Ba3Pb5 (Cmcm): calculated and measured properties

Density. Calculations give 8.044 g/cm³ with r2SCAN meta-GGA and 7.92 g/cm³ with DFT (PBE). Experiment gives 8.39 g/cm³ (Pu3Pd5 type, X-ray diffraction).

Volume. Calculations give 38.13 Å³/atom with PET-OMat-S (machine-learned potential), 35.44 Å³/atom with DFT (PBEsol), 37.97 Å³/atom with DFT (PBE) and 37.36 Å³/atom with r2SCAN meta-GGA. Measurements give 35.91 Å³/atom (diffraction).